Simulation summary

At the rigid-ion Morse (force field) level, SnGe2SiO8 (C2/m) (-1% uniaxial strain along [001]) shows a volume of 9.7 Å³/atom.
At the PET-OMAD-S (machine-learned potential) level, ZnSnO3 (R3c) (-3.6% biaxial strain in the (0001) plane) shows a volume of 10.9 Å³/atom.
At the PBEsol level, TiNiGePb (Pmn21) shows a volume of 17.8 Å³/atom.
At the SCAN level, orthorhombic lanthanum lutetium oxide (+2% uniaxial strain parallel to [001]) shows a volume of 14.7 Å³/atom.
At the PBEsol level, FeB-type zirconium monosilicide shows a volume of 17.3 Å³/atom. Experiment gives ZrSi (Pnma) a volume of 17.41 Å³/atom (diffraction).
At the LDA level, aluminum antimonide (AlSb) shows a volume of 28.4 Å³/atom. When AlSb (F-43m) is measured, the volume is 28.86 Å³/atom (diffraction).
According to PBE, LuCoGa5 (P4/mmm) (-2% uniaxial strain parallel to [001]) has a volume of 16.8 Å³/atom.
At the PBEsol level, PtAl3 (Cmmm) shows a volume of 15.0 Å³/atom.